Ti$_{6}$PdAu (Pm-3) | LDA | density of states within about 0.2 eV of the Fermi level: 1.138 states/eV per atom
PdCo$_{2}$InSb (P3m1) | r²SCAN | computed band gap: 0.00 eV
MgGa$_{4}$As$_{4}$Se (R3m) | PET-OMAD-S+D3(BJ) (machine-learned potential) | volume: 22.7 Å³/atom
SiC (P3m1), +3% uniaxial strain along [11-20] | Vashishta (force field) (remark: without LO-TO splitting) | highest zone-center phonon frequency: 1016 cm-1; vs measured: unstrained SiC (3-layer polytype, F-43m): highest zone-centre phonon = 795 cm⁻¹ (Raman)
L12 scandium trialuminide (Pm-3m) | PET-OMAD-S (machine-learned potential) | bulk modulus: 83 GPa; vs measured: bulk modulus = 91.5 GPa (L12 ordered cubic, 298 K)
NaBaAgSnS$_{4}$ (I-4) | rev-vdW-DF2 | formation energy: -1.07 eV/atom
NaSr$_{2}$AgCl$_{6}$ (R3) | PET-OMAD-S (machine-learned potential) (remark: without LO-TO splitting) | highest zone-center phonon frequency: 214 cm-1
CdHg$_{3}$Se$_{2}$STe (Cm) | HSE12+SOC | hole mass (harmonic mean over directions): 0.086 m_e | energy of mixing from CdHg3Se3Te and CdHg3S3Te in the R3m structure: 2.520 meV/atom